PBE+rVV10L gives 2H-TaS2 (at 1.5 GPa) a volume of 19.2 Å^3/atom. Experimentally, TaS2 (P63/mmc) at ambient pressure has a volume of 19.18 Å³/atom (diffraction).

DFT (PBEsol) predicts that Ag2CO3 (C2/m) has a mass per unit volume of 6.047 g cm⁻³, a nearest-neighbor distance averaged over all atoms of 1.683 Å, a unit cell dimension a of 9.193 Å, a cell length b of 5.075 Å, a ∠(a, c) of the conventional cell of 111.4 deg and a mean first-shell distance at the Ag site of 2.841 Å. Measurements on Ag2CO3 (P21/m) find a density of 6.077 g/cm³ (given as specific gravity).

HSE03 predicts that a 2D form of MgNiClBr3 has an electron affinity of 4.14 eV.

WC predicts that PtPdNi2Si4 (Pm) has a calculated VBM–CBM gap of 0.00 eV.